DFT results

According to GGA-PBEsol, tetragonal NiVBaP2 (I-4m2) has a V/N of 18.7 Å^3/atom. At the r²SCAN level, MgCd2ZnTe4 (Cm) shows a V/N of 33.2 Å^3/atom. At the r²SCAN level, tetragonal Ga3NbZr4 (I4/mcm) shows a V/N of 19.2 Å^3/atom. According to GGA-PBEsol, tetragonal Hg2V6N (P4/mmm) has a V/N of 13.2 Å^3/atom. According to HSE, α-PbO2-type SnO2 has a V/N of 11.8 Å^3/atom. In the lab, SnO2 (P42/mnm) shows a volume of 11.92 Å³/atom (diffraction). At the r²SCAN level, PdAuIn2 (Fm-3m) shows a V/N of 18.6 Å^3/atom. At the GGA-PBEsol level, Ti3NbAl8 (Cm) shows a V/N of 15.6 Å^3/atom. According to LDA, tetragonal InSc2N3 (I4/mmm) has a V/N of 11.4 Å^3/atom. According to PET-OMAD-S (machine-learned potential), monoclinic GaAlAg2S4 (C2) has a V/N of 20.8 Å^3/atom. According to mBEEF, monoclinic FeSeS (P2/m) has a V/N of 15.0 Å^3/atom. At the BEEF-vdW level, tetragonal ZnPd2Ni4Mo (P-4m2) shows a V/N of 13.1 Å^3/atom. According to PET-OMat-S+D3(BJ) (machine-learned potential), monoclinic PtZr2S6 (C2/m) has a V/N of 20.9 Å^3/atom. At the LDA level, cubic GaMnIrFe (F-43m) (remark: doubtful) shows a V/N of 12.0 Å^3/atom. At the r2SCAN+rVV10 level, YTaN2O (Pmc21) shows a V/N of 12.2 Å^3/atom. At the GGA-PBEsol level, orthorhombic ZnAuSr (Pnma) shows a V/N of 22.9 Å^3/atom. At the r2SCAN+D4 level, orthorhombic Ga4Se3S (Pmc21) shows a V/N of 24.0 Å^3/atom. According to vdW-DF3-opt2, monoclinic PtZr2Ge2 (C2/m) has a V/N of 18.0 Å^3/atom. According to HSE, triclinic PdCuTa10 (P-1) has a V/N of 17.4 Å^3/atom. According to r²SCAN, half-Heusler SnCoTa (F-43m) has a V/N of 17.3 Å^3/atom. According to GGA-PBEsol, orthorhombic Al10GaInSb2As10 (Fmm2) has a V/N of 24.3 Å^3/atom. According to HSE, monoclinic BiTi2Sb (P21) has a V/N of 20.2 Å^3/atom. According to EAM (force field), Co2FeNi6 (P-1) has a V/N of 11.0 Å^3/atom. According to GGA-PBEsol, rhombohedral In4AuAg3O8 (R-3m) has a V/N of 14.6 Å^3/atom. According to GGA-PBEsol, tetragonal Au3Mg5 (I4/mcm) has a V/N of 18.6 Å^3/atom.